Calculated properties

DFT-HSE06 run on VCrBr6, sheet (remark: doubtful: the cells may be in different spin or electronic states, so their differences needn't come from the stated change) finished: ionization energy = 6.90 eV
revTPSS run on Zn2SnSiN4 (Pc, monoclinic) finished: average electron effective mass = 0.18 m_e
PBE0@PBE run on Zr2Se3S (Cm, monoclinic), freestanding sheet, 1 monolayer finished: ionization energy = 6.48 eV
DFT-PBE run on red copper oxide (Cu2O) (Pn-3m, cubic), (111) surface, t_film = 5.0 Å finished: ionization energy = 5.24 eV [lab value: ionisation energy 5.54 eV (cuprite, simple cubic, (111) face, 300 K, photoemission with 6 eV laser light)]
WC run on wurtzite CdSe (P63mc) finished: calculated E_g = 0.43 eV [lab value: band gap 1.74 eV (300 K)]
DFT (LDA) run on α-Sn (Fd-3m) finished: density of states within about 0.4 eV of the Fermi energy = 0.053 states/eV per atom, Voigt–Reuss–Hill shear modulus = 27.72 GPa, E_VRH = 69.18 GPa, C11 = 72.32 GPa, C12 = 32.39 GPa, C44 = 34.54 GPa [lab value: C11 69.1 GPa (α (diamond cubic)), C12 29 GPa (diamond), C44 36.2 GPa (inelastic neutron scattering); Sn (I41/amd): shear modulus 20 GPa, Young's modulus 55 GPa (polycrystal, rolled)]
r2SCAN+D3(BJ) run on TiSSe (P3m1, trigonal), freestanding sheet, 3 monolayers finished: density of states within about 0.2 eV of the Fermi energy = 0.133 states/eV per atom
DFT-PBEsol run on trimolybdenum heptaantimonide (Mo3Sb7) (Im-3m, cubic), Sn_Sb (7-fold site), x_Sn = 3.57% finished: density of states within about 0.4 eV of the Fermi energy = 0.859 states/eV per atom
DFT-PBE run on rocksalt lanthanum monoselenide (Fm-3m, cubic) finished: a-axis lattice constant = 6.104 Å [lab value: a = 6.067 Å (fcc)]
SevenNet-0 (machine-learned potential) run on Al2NP (R-3m, rhombohedral), (11-20) surface, t_film = 6.3 Å finished: surface energy σ = 0.43 J/m^2
DFT-PBE run on SnS2 (I-42d), (110) surface, 12.2 Å film (remark: doubtful: it includes the strain energy of another functional's geometry) finished: surface energy σ = 0.51 J/m^2
DFT-PBEsol run on β-PdZn (P4/mmm, tetragonal), Zn_Pd (q = 0), simulation box of 32 atoms finished: density of states within about 0.4 eV of the Fermi energy = 0.290 states/eV per atom
DFT-PBEsol run on Sn2SiGe3 (P3m1) finished: density of states within about 0.4 eV of the Fermi energy = 0.090 states/eV per atom
SevenNet-l3i5 (machine-learned potential) run on In2CO (P3m1, trigonal) finished: C44 = 41.54 GPa
DFT-PBEsol run on Ti2NiSn (Ama2, orthorhombic), (100) surface, t_film = 4.6 Å finished: WF = 4.33 eV
DFT-PBE run on TaNb5W6 (Cm) finished: density of states within about 0.4 eV of the Fermi energy = 0.682 states/eV per atom, mixing enthalpy with respect to Amm2 NbW and Amm2 TaW = -0.139 meV atom⁻¹
HSE06@PBE run on PbBrI (R3m, rhombohedral), freestanding sheet, 2 monolayers (remark: doubtful) finished: ionization energy = 6.87 eV
DFT-HSE06 run on SnSi2Ge3 (Pmn21) finished: calculated smallest direct gap = 0.596 eV
revPBE run on copper (Cu), (111) surface, t_film = 8.4 Å (remark: doubtful: it includes the strain energy of another functional's geometry) finished: surface energy σ = 1.17 J/m^2 [lab value: Cu (Fm-3m): mean surface energy 1.67 J/m² (solid-vapour, used for boundary data at 1065 C)]
DFT-r2SCAN run on WMo, (001)-oriented film, slab thickness ca. 10 Å, Miller indices {211} in the underlying cubic lattice, V substitution at the outermost W positions finished: density of states within about 0.2 eV of the Fermi energy = 0.814 states/eV per atom
PBE+D3(BJ) run on SnGeSb4Se8 (Cm, monoclinic), freestanding sheet, 1 monolayer finished: cleavage energy = 0.44 J/m^2
DFT-PBEsol run on BaSrHfZrO6 (P4/mmm, tetragonal), La_Zr, 1 of 4 replaced (remark: doubtful: the moment doesn't fit the electron count, so bands are partly filled on this k-mesh) finished: calculated largest energy gap near the Fermi level = 3.273 eV, calculated occupied-unoccupied gap = 0.000 eV
DFT-PBEsol run on Fe2CoPd (P4/mmm, tetragonal), (110) surface, t_film = 7.6 Å finished: density of states within about 0.2 eV of the Fermi energy = 0.871 states/eV per atom, spin polarization ratio near the Fermi energy = -61.43 %, largest local magnetic moment (spin contribution) = 2.965 μB
DFT-PBEsol run on ZrNbCN (R3m, rhombohedral), V_C (q = 0), 28-atom supercell, referenced to the pure elements finished: formation energy E_f = 1.38 eV